HSEsol run on MgSnAs2 [Ima2] finished: computed E_gap = 0.0 eV
MS2 run on Ta [Im-3m] finished: DOS within ~0.2 eV of E_F = 1.294 states/eV per atom, mean Fermi velocity ⟨v_F⟩ = 6.172 10⁵ m/s
PET-OMat-S (machine-learned potential) run on LiRh2As [Fm-3m], at 12 GPa (remark: without LO-TO splitting) finished: highest-frequency Γ mode without LO–TO splitting = 468 1/cm
PET-OMat-S (machine-learned potential) run on SiSn [Fm-3m] finished: ΔE_f = 0.4 eV atom⁻¹
SevenNet-0 (machine-learned potential) run on Li2CrSe2 [P-4m2] (remark: without LO-TO splitting) finished: highest-frequency Γ mode without LO–TO splitting = 297 1/cm
rev-vdW-DF2 run on h-BN [P63/mmc], +1.2% uniaxial strain along [11-20] finished: computed lowest direct band-gap energy E_dir = 3.490 eV; vs experimental value: BN (hexagonal layered, P63/mmc): smallest direct gap 6.36 eV (film, 300 K, photocurrent excitation spectroscopy)
MACE-MPA-0 (machine-learned potential) run on Fe2P-type Pd2Si, (0001) plane strained biaxially by -2% finished: strain energy per atom = 5.446 meV per atom, average in-plane stress (tensile positive) = -3.131 GPa
MACE-MPA-0 (machine-learned potential) run on In5AlN6 [Pmm2] (remark: without LO-TO splitting) finished: highest-frequency Γ mode without LO–TO splitting = 650 1/cm
rSCAN run on SnGeO4, sheet, +0.8% uniaxial strain along a shortest lattice vector finished: computed E_gap = 3.5 eV
PBE+U run on Na3LiV2O7 [C2221] finished: a-axis lattice constant = 5.779 angstrom, b lattice parameter = 9.750 angstrom, cell length c = 12.82 angstrom
SCAN run on HfZr2NbO8 [Pmm2], under uniaxial strain of -3% in the [100] direction (remark: doubtful) finished: DOS within ~0.4 eV of E_F = 0.261 states/eV per atom
PW91 run on SiGe [P63/mmc] (remark: doubtful: it includes the strain energy of another functional's geometry) finished: energy relative to the P-3m1 phase = 342.9 meV per atom
PBEsol run on Sc2GaAlN4 [P3m1] finished: computed E_gap = 2.7 eV
r²SCAN run on LuVIn [Fmm2] finished: DOS within ~0.4 eV of E_F = 0.501 states/eV per atom, maximum atom-resolved spin moment = 2.601 Bohr magnetons
PBEsol run on InAlPAs [Pmm2] finished: cell volume per atom = 24 A^3/atom
LDA run on ordered TiSi0.5Ge0.5 [P-6m2], -2.4% biaxial strain in (0001), no Poisson relaxation (remark: doubtful) finished: DOS within ~0.2 eV of E_F = 0.540 states/eV per atom